r²SCAN run on Ti2Co2SiGe (space group P21/m), 2 + 2 superlattice finished: V/N = 13 Å3/atom
r²SCAN run on PdRu (space group P-3m1), 2 + 2 superlattice finished: V/N = 14 Å3/atom
r²SCAN run on Si2Ta (space group I4/mmm) finished: formation energy from the elements = -0.4 eV atom⁻¹ [experiment: Si2Ta (hexagonal, P6222): formation enthalpy = -119.2 kJ/mol]
r²SCAN run on BaMgNSrZn (space group Pmm2), 2 + 2 superlattice finished: formation energy from the elements = -0.3 eV atom⁻¹
GGA-PBEsol run on AlGaIn2Zr4 (space group Cmmm), 1 + 1 superlattice finished: V/N = 20 Å3/atom
GGA-PBEsol run on ScHf2As (space group Cmcm) finished: V/N = 20 Å3/atom
HISS run on BrClIn2 (space group Pmmm), 3 + 3 superlattice (remark: doubtful: the result may have an error that comes from the set-up or the analysis) finished: electron band mass = 0.29 m_e
r²SCAN run on Pd2Pt2W (space group C2/m) finished: formation energy from the elements = -0.2 eV atom⁻¹
GGA-PBEsol run on AlCa2La2Zn2 (space group R3m), 4 + 4 superlattice finished: V/N = 27 Å3/atom
vdW-DF-cx run on B2 GaRh finished: near-Fermi-level density of states (DOS, window half-width ≈ 0.4 eV) = 0.453 states/eV per atom
DFT-LDA run on fergusonite NbO4Y (remark: doubtful: it includes the strain energy of another functional's geometry) finished: formation energy from the elements = -3.6 eV atom⁻¹
r²SCAN run on AlB2-type B2W finished: V/N = 9 Å3/atom [experiment: volume = 8.03 Å³/atom (diffraction)]
DFT-LDA run on Fe2CoGa (space group F-43m) finished: net magnetic moment μ = 1.2 μB per atom [experiment: Fe2CoGa (L2_1, Fm-3m): saturation moment per atom = 1.27 μB]
GGA-PBEsol run on NiPtTi4 (space group P4/nmm), 2 + 2 superlattice finished: incompressibility = 164 GPa
r²SCAN run on AmI3 (space group P63/m) (remark: doubtful) finished: near-Fermi-level density of states (DOS, window half-width ≈ 0.4 eV) = 1.400 states/eV per atom, near-E_F spin polarization = 88.52 %
rev-vdW-DF2 run on BiTaTi (space group P4/nmm) (remark: doubtful: it includes the strain energy of another functional's geometry) finished: formation energy from the elements = 0.1 eV atom⁻¹
r2SCAN+D4 run on Al2CuLiS2Se2 (space group P-4), 2 + 2 superlattice (remark: doubtful: it includes the strain energy of another functional's geometry) finished: formation energy from the elements = -1.1 eV atom⁻¹
r²SCAN run on GeNi (space group P6/mmm) finished: V/N = 14 Å3/atom [experiment: GeNi (Pnma): volume = 13.40 Å³/atom (diffraction)]
SevenNet-l3i5 (machine-learned potential) run on Al4LuNi2Sc (space group C2/m), 2 + 2 superlattice finished: V/N = 16 Å3/atom
HSE run on Hf4Au2AlIn (space group P4/mmm), 1 + 1 superlattice (remark: doubtful: it includes the strain energy of another functional's geometry) finished: formation energy from the elements = -0.4 eV atom⁻¹
r2SCAN+rVV10 run on CoGeZr (space group Pnma) finished: near-Fermi-level density of states (DOS, window half-width ≈ 0.4 eV) = 0.665 states/eV per atom
HSE run on Ba2HgO4Zn (space group P2/m), 1 + 1 superlattice finished: strong-absorption onset (α = 10 μm⁻¹) = 4.522 eV, reflectance at 589 nm = 8.968 %, n at 589 nm = 1.855, k (589 nm) = 0.000, n at 193 nm = 2.091, k (193 nm) = 0.618
GGA-PBEsol run on NiPtZn6 (space group P4/mmm), 1 + 1 superlattice finished: reflectance at 589 nm = 60.05 %, n at 589 nm = 3.274, k (589 nm) = 3.810, k (193 nm) = 2.023
LAK run on Ag2In2La (space group I4/mmm) finished: near-Fermi-level density of states (DOS, window half-width ≈ 0.4 eV) = 0.552 states/eV per atom
HSE run on In4PtRh (space group P4/mmm), 1 + 1 superlattice (remark: doubtful: it includes the strain energy of another functional's geometry) finished: formation energy from the elements = -0.5 eV atom⁻¹
r2SCAN+rVV10 run on H2S2Sr, 2D sheet, two layers, turned 180°, H over S finished: E_vac − E_VBM = 5.5 eV
LAK run on XA-type CoFe2Si finished: net magnetic moment μ = 1.5 μB per atom [experiment: saturation moment per atom = 1.22 μB (polycrystal, 5 K, SQUID magnetometry at 5 T)]
r²SCAN run on CoNi (space group P4/nmm) finished: V/N = 11 Å3/atom
DFT-LDA run on AlAuZn (space group P4/mmm), 4 + 4 superlattice finished: near-Fermi-level density of states (DOS, window half-width ≈ 0.4 eV) = 0.314 states/eV per atom
GGA-PBEsol run on Cl6CuInK2 (space group Fm-3m) finished: V/N = 25 Å3/atom
GGA-PBEsol run on VPt (space group P4/mmm) finished: formation energy from the elements = -0.6 eV atom⁻¹
HSE run on As2GeMg (space group I-42d) finished: V/N = 25 Å3/atom